First-principles data

MACE-MPA-0 (a learned potential that was trained on PBE), at its own relaxed structure and not DFT's predicts that GdPt intermetallic (space group Pnma, orthorhombic) has an energy of formation of -1.24 eV/atom. In the lab, it shows a formation enthalpy of -218.6 kJ/mol (powder, direct synthesis calorimetry).

HSEsol predicts that goslarite (ZnSO₄·7H₂O) has a computed band gap of 6.95 eV.

HSE06+D3 gives strontium tetraborate (SrB₄O₇) (space group Pmn2₁, orthorhombic) a lattice constant a of 10.646 Å, a lattice constant b of 4.396 Å and a lattice constant c of 4.205 Å. In experiments on SrB4O7 (Pmn21), a = 10.711, b = 4.427, c = 4.235 Å (diffraction, on the paper's own axes).

r²SCAN+D4 predicts that monoclinic cupric oxide (remark: in its own antiferromagnetic order) has a net moment of 0.00 μB/atom.

RPBE predicts that the strontium manganese arsenide SrMn₂As₂ (space group P3̄m1, trigonal) has a lattice constant a of 4.307 Å and a lattice constant c of 7.359 Å. Experiment gives it a = 4.29, c = 7.24 Å (trigonal, corrugated honeycomb Mn layers, single crystal, 5 K, single-crystal neutron diffraction).

HSEsol predicts that MnB4 (space group P21/c) (remark: in its own antiferromagnetic order) has a net moment of 0.00 μB/atom.

HSEsol gives pyrite-type nickel diselenide (space group Pa3̄, cubic) a computed band gap of 1.48 eV.

PBE0 gives cubic perovskite cesium calcium chloride (r2SCAN+rVV10 optimized structure) a computed band gap of 7.58 eV.